formula & space group & system & functional & remark & result & observed \\
\hline
silver sulphide & Cmcm, orthorhombic & - & PBE & - & atomic volume 22.6 Å³ per atom & Ag2S (P21/c): volume = 18.93 Å³/atom (diffraction) \\
Sc2InGaO6 & Cm, monoclinic & - & PBE & - & calculated widest gap in the density of states around EF 3.099 eV; calculated energy gap between occupied and unoccupied states 3.099 eV & - \\
Y3In3Al2N8 & Cm & - & LDA & - & atomic volume 11.9 Å³ per atom & - \\
Sr2Ca2SiGe & Pmn21 & (100) surface, 9.8 Å film & PBEsol & - & IP 2.90 eV & - \\
LiAlSi2O6 & C2/c & - & PBEsol+D3 & - & calculated band gap 5.30 eV & - \\
chromium tribromide & - & sheet & WC & - & IP 6.13 eV & - \\
ScTiN2 & R-3m, rhombohedral & - & PBE & - & electronic density of states near the Fermi level (within about 0.4 eV) 0.302 states/eV per atom & - \\
ordered W0.5Mo0.5Te2 & Pm, monoclinic & neutral tellurium antisite on the molybdenum site (site 2 of 2), 24-atom host supercell & vdW-DF-C09 & - & electronic density of states near the Fermi level (within about 0.4 eV) 0.382 states/eV per atom & - \\
(110) ordered Sc0.5In0.5N surface & P4/mmm, tetragonal & slab thickness = 4.6 Å & PBEsol & - & electron affinity χ 3.80 eV & - \\
γ-HAlO2 & Cmc21, orthorhombic & sheet, thickness of 3 layers & r²SCAN+rVV10 & - & IP 6.07 eV & - \\
manganese chromite & I41md, tetragonal & - & vdW-DF-cx & - & largest local spin magnetic moment μ_spin 4.240 μB & - \\
chromium silicon telluride & - & neutral chromium antisite on the silicon site in a sheet, 30-atom host supercell & HSE06 & doubtful: the step to a band edge, which was taken from another method's bands, may not hold here & electron affinity χ 4.99 eV & - \\
Ti2VCN2 & P-3m1, trigonal & substitutional niobium on the vanadium site, site fraction 1/4 & PET-OMat-S (machine-learned potential) & - & energy of substitution 0.20 eV & - \\
Ga8TeSe3S4 & - & sheet & PBE & doubtful: the cell and its end members may not have kept one structure & ΔE_mix vs. isostructural 2D Ga2SeS and 2D Ga2TeS -0.454 meV/atom & - \\
(010) Ca2WN2 surface & C2/m, monoclinic & slab thickness = 10.3 Å & PBE & - & electronic density of states near the Fermi level (within about 0.2 eV) 0.463 states/eV per atom & - \\
Pb2Ti2P3F3 & P2/m & C substituting for P (site 1 of 2), 1 in 9 & optB88-vdW & doubtful: it includes the strain energy of another functional's geometry & energy of substitution 1.88 eV & - \\
L12 MgAg3 & - & - & revPBE & - & electronic density of states near the Fermi level (within about 0.2 eV) 0.282 states/eV per atom; ⟨vF⟩ 12.72 10⁵ m/s & - \\
Na2TaNbO6 & R3, rhombohedral & - & PBE & doubtful & directional harmonic mean hole mass ⟨1/mh*⟩⁻¹ 4.259 mₑ & - \\
LaPt3Ga2 & P6/mmm, hexagonal & substitutional aluminum on the gallium site, 25% Al-doped & r2SCAN & doubtful & electronic density of states near the Fermi level (within about 0.4 eV) 0.425 states/eV per atom & - \\
moncheite (platinum ditelluride) & - & - & PBE & - & cell parameter a 4.086 Å; c-axis length 5.370 Å & a = 4.026, c = 5.221 Å (Cd(OH)2 type, 293 K, X-ray powder diffraction) \\
Fe9Co7 & Pm-3m, cubic & substitutional manganese on the iron site (next to 8 Fe), 11.1% Mn-doped & LDA & - & electronic density of states near the Fermi level (within about 0.4 eV) 0.709 states/eV per atom; spin polarisation in the vicinity of the Fermi level -28.24 %; net spin magnetisation per cell 36.7 μB; largest local spin magnetic moment μ_spin 2.809 μB & - \\
(100) matlockite-type SrFBr surface & - & slab thickness = 6.3 Å & PBEsol & - & IP 5.54 eV & - \\
(0001) 4H-germanium surface & - & H-passivated thin film, t = 6.6 Å & HSE06 & - & calculated band gap 1.48 eV & - \\
LaY2AlO6 & R3, rhombohedral & substitutional nitrogen on the oxygen site (next to 1 Al, 1 La and 2 Y), 8.33% N-doped & r2SCAN & - & cell parameter a 5.619 Å; c-axis length 14.85 Å; average bond length at the dopant site (4 nearest neighbors) 2.260 Å; atomic volume change ΔΩ/Ω0 0.835 % & - \\